Formula & Space group & System & Theory & Remark & Result & experiment \\
\hline
cubic perovskite PbSnO3 & Pm-3m & - & HSE06 & - & calculated smallest direct gap 3.902 eV & PbSnO3 (Fd-3m): band gap 2.8 eV (powder, UV-vis diffuse reflectance) \\
monoclinic ordered ScTa$_{0.5}$Nb$_{0.5}$O$_4$ & No. 3 & +2.4% strain along the [100] axis, no transverse cell relaxation & LDA & - & mean electron effective mass 1.91 m_e & - \\
orthorhombic ordered InP$_{0.875}$As$_{0.125}$ & No. 42 & ε$_{biax}$ = -1% in the (001) plane & PBEsol & - & energy relative to the unstrained cell 1.424 meV/atom; mean in-plane stress, positive in tension -0.895 GPa & - \\
simple cubic Si & - & pressure: 2.5 GPa & MACE-MPA-0 (machine-learned potential) & - & volume 15.6 Å³/atom & Si (Fd-3m) at ambient pressure: volume 20.02 Å³/atom (298 K, diffraction) \\
tetragonal Ti$_6$Fe$_7$Ga$_{16}$ & No. 139 & - & PBE & - & net magnetic moment 0.05 μB/atom & - \\
monoclinic ordered Sn$_{0.125}$Ge$_{0.875}$S$_{0.125}$Se$_{0.875}$ & No. 6 & uniaxial strain ε = +1.5% along [001] & rVV10 & - & calculated band gap 0.63 eV & - \\
hexagonal MnB$_2$ & No. 191 & ε$_{biax}$ = -0.8% in the (0001) plane & r²SCAN & - & density of states within about 0.4 eV of the Fermi level 0.144 states/eV per atom; largest spin moment on one atom 2.790 μB & unstrained MnB2 (P6/mmm): ordered moment 2.6 μB (powder, for Mn, neutron diffraction) \\
cubic ordered BaZr$_{0.5}$Ti$_{0.5}$O$_3$ & No. 225 & - & PBE & - & formation energy -3.22 eV/atom & - \\
monoclinic Ni$_3$In$_2$Bi$_2$ & No. 12 & - & PBEsol & - & volume 19.0 Å³/atom & - \\
B4PAsSb2 & Pm & - & PBEsol+D3(BJ) & doubtful: it includes the strain energy of another functional's geometry & formation energy 0.13 eV/atom & - \\
monoclinic MnFe$_2$Ni$_3$ & No. 12 & - & LDA & - & net magnetic moment 1.33 μB/atom & - \\
tetragonal CdCoO$_2$ & No. 115 & - & PBEsol & not the ground state & volume 13.4 Å³/atom & - \\
rhombohedral AgCuCl$_2$ & No. 160 & - & PBE & - & hole mass (harmonic mean over directions) 0.818 m_e; shear modulus (Hill average) 5.61 GPa; Young's modulus (Hill average) 16.02 GPa; elastic constant C11 41.87 GPa; elastic constant C12 28.91 GPa & - \\
cubic InBaH$_3$ & No. 221 & - & vdW-DF-cx & - & volume 15.8 Å³/atom & - \\
CdZnO2 & P3m1 & +1.5% shear strain between [0001] and [1-100] & PBE0 & - & calculated smallest direct gap 1.963 eV & - \\
hexagonal WN & No. 186 & - & r²SCAN & - & density of states within about 0.2 eV of the Fermi level 0.677 states/eV per atom; mean Fermi velocity 3.710 10⁵ m/s & - \\
GaP & - & - & PBE & - & formation energy -0.42 eV/atom & formation enthalpy -24.4 kcal/mol (sphalerite, 298 K, dissociation pressure) \\
orthorhombic HfNb$_3$N$_4$ & No. 25 & ε$_{biax}$ = -0.75% in the (010) plane & PBEsol & - & density of states within about 0.2 eV of the Fermi level 0.358 states/eV per atom; energy relative to the unstrained cell 2.799 meV/atom; mean in-plane stress, positive in tension -5.382 GPa & - \\
Hf5C2N3 & C2/m & -4.5% biaxial strain in the (001) plane, other dimensions held & PBE & - & density of states within about 0.2 eV of the Fermi level 0.215 states/eV per atom; mean in-plane stress, positive in tension -37.12 GPa & - \\
hexagonal AlN & No. 187 & - & PBE+D3 & - & energy relative to the wurtzite structure 802.0 meV/atom & - \\
TiMoCo & Ima2 & - & r²SCAN & - & density of states within about 0.2 eV of the Fermi level 0.991 states/eV per atom & - \\
trigonal ordered Sn$_{0.5}$Si$_{0.5}$C & No. 156 & ordered P3m1 structure with 25% unlike-atom pairs & PBEsol & doubtful: it includes the strain energy of another functional's geometry & energy relative to the P63mc order 20.27 meV/atom & - \\
monoclinic TiNbN$_2$ & No. 12 & ε$_{biax}$ = -1% in the (001) plane & MACE-MPA-0 (machine-learned potential) & - & volume 10.1 Å³/atom & - \\
monoclinic ordered CdS$_{0.25}$Se$_{0.25}$Te$_{0.5}$ & No. 12 & - & LDA & - & density of states within about 0.2 eV of the Fermi level 0.287 states/eV per atom & - \\
orthorhombic Ta$_2$Se$_5$ & No. 65 & - & PBEsol & - & formation energy -0.36 eV/atom & - \\
rhombohedral Hf$_2$CSi & No. 166 & - & PBE & - & formation energy -0.75 eV/atom & - \\
rhombohedral Ca$_2$N & No. 166 & pressure: 4.5 GPa & PBE & - & resistivity times mean free path, ρλ (in the basal plane) 20.75 10⁻¹⁶ Ω m²; resistivity times mean free path, ρλ (along c) 156.3 10⁻¹⁶ Ω m² & - \\
orthorhombic HfWO$_5$ & No. 31 & at the lattice parameters of TiWO$_5$ & PBE & - & calculated smallest direct gap 0.973 eV & - \\
cubic CuAg$_3$Cl$_4$ & No. 215 & - & PBE & - & formation energy -0.45 eV/atom & - \\
beta-Si$_3$N$_4$ & No. 176 & relaxed from P63 & PBE & - & bulk modulus 235 GPa & bulk modulus 270 GPa (equation of state) \\
AuBr & - & sheet, +1.5% uniaxial strain in its plane, at right angles to a shortest lattice vector & PBEsol & doubtful & mean distance to the nearest neighbour 2.488 Å; shortest distance from Br to its first shell of neighbours 2.488 Å; longest distance from Br to its first shell of neighbours 2.488 Å; transverse strain in the plane -1.060 % & - \\
cubic BaF2 & Fm-3m & - & PBE & without LO-TO splitting & highest zone-center phonon frequency 236 cm-1 & highest zone-centre phonon 240.9 cm⁻¹ (fluorite, single crystal, 300 K, Raman spectroscopy) \\